{"compound": "monoclinic ordered Mg0.25Hg0.75Se", "space_group": "Pc", "system": "uniaxially strained by +1% along [001]", "method": "BEEF-vdW", "E(ε) − E(0) [meV per atom]": 0.307, "σ_uniaxial (tensile > 0) [GPa]": 0.336}
{"compound": "rhombohedral SrMnO3", "space_group": "R-3c", "method": "AM05", "remark": "not the ground state", "density of electronic states g(E) within roughly 0.2 eV on either side of the Fermi level [states/eV per atom]": 0.286, "degree of spin polarisation around E_F [%]": 99.64, "maximum local spin moment [Bohr magnetons]": 2.378, "measured": "SrMnO3 (cubic, Pm-3m): ordered moment = 2.6 μB (for Mn, 77 K)"}
{"compound": "orthorhombic Sr2Cu2O5", "space_group": "Pbam", "system": "uniaxially strained by -1.2% along [100]", "method": "r2SCAN+SOC", "density of electronic states g(E) within roughly 0.4 eV on either side of the Fermi level [states/eV per atom]": 0.473}
{"compound": "CaNiO", "space_group": "P42/mmc", "method": "DFT (PBEsol)", "bulk modulus [GPa]": 107}
{"compound": "orthorhombic Nb7C2N5", "space_group": "Immm", "system": "Immm configuration, 48% heteroatomic pairs", "method": "DFT (PBEsol)", "volume [Å³/atom]": 10.7}
{"compound": "SiCl4", "space_group": "I-43m", "system": "at 1 GPa", "method": "DFT-LDA", "average electron effective mass [mₑ]": 2.99}
{"compound": "fcc Ar", "method": "HSE06+D3", "density ρ [g/cm3]": 1.550, "average distance from each atom to its closest neighbor [Å]": 3.926, "length of lattice vector a [Å]": 5.552, "average nearest-neighbor distance at the 12-coordinate Ar site [Å]": 3.926, "measured": "density = 1.771 g/cm³ (fcc, 0 K), a = 5.35 Å (fcc, single crystal, 0 K)"}
{"compound": "ScPtNS", "space_group": "P4/mmm", "method": "DFT (PBEsol)", "bulk modulus [GPa]": 173}
{"compound": "tetragonal Cu9In2Ge", "space_group": "P4/mmm", "method": "MACE-MPA-0 (machine-learned potential)", "remark": "without LO-TO splitting", "ω_max(Γ) [cm^-1]": 196}
{"compound": "CaTiN2", "space_group": "Pmmn", "method": "hybrid DFT (HSE06)", "calculated smallest direct gap [eV]": 1.825}
{"compound": "rhombohedral CuN2", "space_group": "R-3m", "method": "DFT-LDA", "density of electronic states g(E) within roughly 0.2 eV on either side of the Fermi level [states/eV per atom]": 0.312, "average Fermi velocity [10⁵ m/s]": 6.666}
{"compound": "tetragonal Ga2S3", "space_group": "I4_1md", "system": "uniaxially strained by +2% along [001]", "method": "DFT (r2SCAN)", "volume [Å³/atom]": 24.8, "measured": "unstrained Ga2S3 (Cc): volume = 21.34 Å³/atom (294 K, diffraction)"}
{"compound": "CaMgO4", "space_group": "P21/c", "system": "P-1 order with 67% unlike pairs", "method": "MACE-MPA-0 (machine-learned potential)", "E − E(P21/c ordering) [meV per atom]": 0.001}
{"compound": "hexagonal InAlS3", "space_group": "P6_3/mmc", "system": "(10-10) biaxial strain, ε = -1%", "method": "DFT (PBEsol)", "E(ε) − E(0) [meV per atom]": 1.585, "average in-plane stress (σ_xx + σ_yy)/2 (tensile > 0) [GPa]": -1.203}
{"compound": "tetragonal ordered Cd0.2Mg0.8O", "space_group": "I4/mmm", "method": "RPA@r2SCAN", "ΔH_f [eV/atom]": -2.62}
{"compound": "trigonal Pb3SrTa2Se9", "space_group": "P-3m1", "method": "M06-2X", "calculated band gap [eV]": 3.25}
{"compound": "AgGaS2", "space_group": "P3m1", "system": "+3% uniaxial strain along [11-20]", "method": "DFT-LDA", "remark": "doubtful: the cells may differ in a second way, such as a distortion that only some of them made, so their differences needn't come from the stated change", "average electron effective mass [mₑ]": 0.30}
{"compound": "La4CoBiSb", "space_group": "Amm2", "system": "-1.5% uniaxial strain along [100]", "method": "DFT (r2SCAN)", "length of lattice vector a [Å]": 4.764, "lattice constant b [Å]": 5.218, "lattice parameter c [Å]": 16.96, "density ρ [g/cm3]": 7.445, "average distance from each atom to its closest neighbor [Å]": 2.897, "d_min(La–first shell) [Å]": 2.382}
{"compound": "FeNb2Ga2", "space_group": "P4/mbm", "method": "DFT (PBEsol)", "ΔH_f [eV/atom]": -0.19}
{"compound": "monoclinic Y3In4Al2", "space_group": "C2/m", "method": "DFT-LDA", "volume [Å³/atom]": 22.2}
{"compound": "HfZrPtTe6", "space_group": "P3m1", "method": "r2SCAN-L", "density of electronic states g(E) within roughly 0.2 eV on either side of the Fermi level [states/eV per atom]": 0.232}
{"compound": "tetragonal Ba2OsN2", "space_group": "I4/mmm", "method": "hybrid DFT (HSE06)", "average electron effective mass [mₑ]": 0.22}
{"compound": "tetragonal CrRh2In", "space_group": "I4/mmm", "method": "MS0", "remark": "doubtful: it includes the strain energy of another functional's geometry", "ΔH_f [eV/atom]": -0.28}
{"compound": "tetragonal MnBiO4", "space_group": "I4_1/amd", "system": "parallel spin alignment", "method": "PBEsol+SOC", "net magnetic moment μ [μB per atom]": 0.33}
{"compound": "triclinic C14H10Br4FeS9", "space_group": "P-1", "system": "pressure: 2 GPa", "method": "rVV10", "remark": "without LO-TO splitting", "ω_max(Γ) [cm^-1]": 3073}
{"compound": "monoclinic KAgHgS2", "space_group": "C2/m", "system": "(010) biaxial strain, ε = -1.5%", "method": "DFT (PBEsol)", "E(ε) − E(0) [meV per atom]": 1.502, "average in-plane stress (σ_xx + σ_yy)/2 (tensile > 0) [GPa]": -0.576}
{"compound": "orthorhombic CaZrSe3", "space_group": "Pnma", "system": "at the lattice parameters of SrZrSe3", "method": "DFT-LDA", "average electron effective mass [mₑ]": 0.62}
{"compound": "HgZn4S2Te3", "space_group": "R3m", "method": "DFT (PBEsol)", "volume [Å³/atom]": 25.5}
{"compound": "hexagonal Mn2MoN", "space_group": "P-6m2", "method": "r2SCAN+rVV10", "net magnetic moment μ [μB per atom]": 0.95}
{"compound": "VHf2SSe5", "space_group": "Cm", "method": "v2-sregTM", "net magnetic moment μ [μB per atom]": 0.13}
{"compound": "BaCu2SnGe", "space_group": "I4mm", "system": "+1.2% biaxial strain in the (001) plane", "method": "DFT (PBEsol)", "density of electronic states g(E) within roughly 0.2 eV on either side of the Fermi level [states/eV per atom]": 0.419, "E(ε) − E(0) [meV per atom]": 2.195, "average in-plane stress (σ_xx + σ_yy)/2 (tensile > 0) [GPa]": 1.373}
{"compound": "trigonal BaGe4O9", "space_group": "P321", "system": "ε_biax = +1.6% in the (11-20) plane, all other strains zero", "method": "DFT (PBEsol)", "remark": "doubtful: two programs disagree under PBEsol", "E(ε) − E(0) [meV per atom]": 4.561}